## antifluorite Rb2S (Fm-3m), at 4 GPa
DFT (PBEsol) results
unit cell dimension a: 7.276 Å
ρ_calc: 3.500 g/cc
avg. NN distance rNN: 3.151 Å
distance from rubidium to the closest atom in its first coordination shell: 3.151 Å
longest center-to-vertex distance in the Rb coordination polyhedron: 3.151 Å
volumetric strain: -14.48 %
measured: Rb2S (Fm-3m) at ambient pressure: density = 2.91 g/cm³ (293 K); Rb2S (antifluorite, Fm-3m) at ambient pressure: a = 7.65 Å

## rock-salt yttrium arsenide, (001) in-plane biaxial strain of -3%
DFT (PBEsol) results
strain energy: 32.26 meV atom⁻¹
average of the two in-plane principal stresses (tension taken as positive): -7.852 GPa

## delafossite CuGaO2 (R-3m)
PBE0 results
calculated electronic band gap: 3.15 eV
measured: band gap = 2.55 eV (powder, optical absorption)

## face-centered cubic silver, pressure: 3 GPa
MEAM (force field) results
V/N: 16.5 Å^3/atom
measured: Ag (Fm-3m) at ambient pressure: volume = 16.87 Å³/atom (diffraction)

## In2AlAs3 (Imm2)
DFT (PBEsol) results
V/N: 26.3 Å^3/atom

## lanthanum(III) selenide (La2Se3) (P-3m1)
DFT-LDA results
calculated lowest direct bandgap: 1.571 eV
measured: La2Se3 (I-43d): band gap = 2.3 eV

## fcc Ir (Fm-3m), +5.4% shear strain between [001] and [110]
WC results
electronic density of states near the Fermi level (within about 0.2 eV): 0.913 states/eV per atom
average Fermi velocity: 7.815 10⁵ m/s
isotropically averaged Drude plasma energy: 10.77 eV
orientation-averaged ρλ product: 3.646 10⁻¹⁶ Ω m²
measured: Ir (Fm-3m): product of resistivity and mean free path = 3.8 10⁻¹⁶ Ω m² (film, 295 K, by Fuchs' model, Fuchs-Sondheimer fit of resistivity against thickness)

## B1 zirconium carbide, +3% uniaxial deformation along [110]
DFT (PBEsol) results
V/N: 12.9 Å^3/atom
measured: unstrained ZrC (Fm-3m): volume = 12.98 Å³/atom (298 K, diffraction)